formula & symmetry & case & theory & remark & result & measured \\
\hline
TaMoN2 & P-3m1 & (10-10) surface, 5.0 Å film & PBE & - & work function φ 4.63 eV & - \\
Ru4Ge3Si & R3 & neutral Ge-on-Si antisite, 32-atom cell, from the pure elements & PBEsol & - & ΔE$_f$ 0.65 eV & - \\
ZrN & P63/mmc & (10-10) surface, 11.1 Å film & PBE & - & γ$_{surf}$ 1.53 J m⁻² & - \\
ordered ScTa$_{0.5}$Nb$_{0.5}$O$_4$ & P2 & neutral point defect V$_{\mathrm{O}}$ (site 3 of 4), 24-atom supercell & PBE & - & mean outward NN displacement Δr around the defect 0.022 Å; largest displacement magnitude among host-lattice atoms 0.078 Å & - \\
Cu$_2$GeSe$_3$ & Cc & (010)-oriented surface, 11.7-Å-thick slab & PBEsol & - & average distance from each atom to its closest neighbor 2.367 Å; slab thickness between the outermost nuclei 10.29 Å; minimum interatomic distance 2.327 Å & - \\
bulk Janus 3R-MoSSe & - & atomically thin sheet, 2 ML & rVV10 & doubtful & conduction band minimum below the vacuum level 3.80 eV & - \\
1T-TiSe$_2$ & - & - & PBE+D3(BJ) & - & DOS within ~0.2 eV of E$_F$ 0.310 states/eV per atom; mean Fermi speed 4.200 10⁵ m/s & - \\
rock-salt InP & Fm-3m & (110) surface, 5.9 Å film & PBE & - & γ$_{surf}$ 0.71 J m⁻² & InP (F-43m): surface energy = 0.86 J/m² (single crystal, (110) face, indentation bend fracture) \\
SnPt2S6 & P-3m1 & neutral Pt interstitial, 36-atom cell, from the pure elements & optB86b-vdW & doubtful: it includes the strain energy of another functional's geometry & ΔE$_f$ 1.39 eV & - \\
ordered HgS$_{0.5}$Te$_{0.5}$ & R3m & - & PET-MAD-S 1.6 (machine-learned potential) & - & formation enthalpy -0.18 eV atom⁻¹ & - \\
VOBr & Pmmn & - & PBE+D3(BJ) & - & calculated bandgap energy 0.00 eV & - \\
ScCoTeSe & P3m1 & (11-20)-oriented surface, 7.4-Å-thick slab & BLYP & - & work function φ 4.05 eV & - \\
ordered BiSbSe$_{0.5}$Te$_{2.5}$ & C2/m & atomically thin sheet, 2 ML & LDA & - & ionization potential (IP) 5.24 eV & - \\
SiPb & P6$_3$mc & point defect Sb$_{\mathrm{Pb}}$, 1 out of 18 & PBE & - & ΔE$_{sub}$ -0.08 eV & - \\
tetragonal LaVO4 & I41/amd & (100) surface, 11.3 Å film & PBEsol & - & ionization potential (IP) 7.02 eV & - \\
Hf$_3$NbN$_4$ & Pm-3m & neutral point defect V$_{\mathrm{N}}$ (next to 6 Hf), 32-atom simulation cell, with respect to the elemental phases & PET-MAD-S 1.6 (machine-learned potential) & - & ΔE$_f$ 3.17 eV & - \\
Co$_4$CuSi$_7$ & P-43m & - & PBE & - & crystal density 5.292 g cm⁻³; average distance from each atom to its closest neighbor 2.311 Å; unit-cell edge length a 5.379 Å; mean Si–neighbor distance (4 nearest neighbors) 2.322 Å; mean Cu–neighbor distance (4 nearest neighbors) 2.385 Å & - \\
rock-salt CsCl & - & point defect Ba$_{\mathrm{Cs}}$, 1 out of 16 & r2SCAN & - & ΔE$_{sub}$ 0.77 eV & - \\
ordered W$_{0.5}$Mo$_{0.5}$STe & P3m1 & point defect Fe$_{\mathrm{W}}$, 1 out of 4 & PBE & - & total spin magnetic moment of the cell 2.027 μ_B; largest single-site spin moment (m$_{max}$) 1.952 μ_B & - \\
In & - & (001)-oriented film, ≈14-Å-thick layer & PBE & - & DOS within ~0.2 eV of E$_F$ 0.482 states/eV per atom & - \\
ordered GaTe$_{0.5}$Se$_{0.5}$ & P3m1 & neutral point defect V$_{\mathrm{Ga}}$ (site 1 of 8), 48-atom supercell & r²SCAN+D3(BJ) & doubtful: the moment doesn't fit the electron count, so bands are partly filled on this k-mesh & total spin magnetic moment of the cell 0.555 μ_B; largest single-site spin moment (m$_{max}$) 0.039 μ_B & - \\
HfTiVN3 & P3m1 & (11-20) surface, 4.6 Å film & r²SCAN+rVV10 & doubtful & work function φ 3.54 eV & - \\
B1 PbTe & - & - & PBEsol & - & atomic volume 33.4 Å^3/atom & volume = 29.18 Å³/atom (diffraction) \\
zinc-blende GaSb & F-43m & (110) surface, 8.6 Å film & LDA & - & conduction band minimum below the vacuum level 4.25 eV & electron affinity = 4.06 eV (single crystal, (110) face, photoelectric threshold minus gap) \\